Simulation summary

[DFT (PBEsol)] calcium strontium orthosilicate (SrCaSiO4) (P2_1/m), neutral interstitial lithium, cell size N_atoms = 28: theoretical largest spacing between adjacent energy levels near the Fermi level = 4.456 eV, theoretical E_LUMO − E_HOMO = 0.000 eV
[DD-RSH-CAM] Ga4InN5 (Imm2): theoretical largest spacing between adjacent energy levels near the Fermi level = 2.539 eV, theoretical E_LUMO − E_HOMO = 2.539 eV; vs experiment: Ga4InN5 (alloy, P63mc): band gap 2.66 eV (film, 45 nm, band-edge photoluminescence peak)
[DFT (r2SCAN)] S2SeTeZn4 (P-4m2), neutral selenium vacancy, cell size N_atoms = 32: theoretical largest spacing between adjacent energy levels near the Fermi level = 1.719 eV, theoretical E_LUMO − E_HOMO = 1.719 eV
[DD-r²SCANH] M'-YTaO4 (P2/c), Na substituting for Ta, 12.5% Na (remark: doubtful): theoretical largest spacing between adjacent energy levels near the Fermi level = 3.499 eV; vs experiment: YTaO4 (P2/c): optical gap 5.1 eV (at an unstated temperature, from absorption and luminescence, on a powder)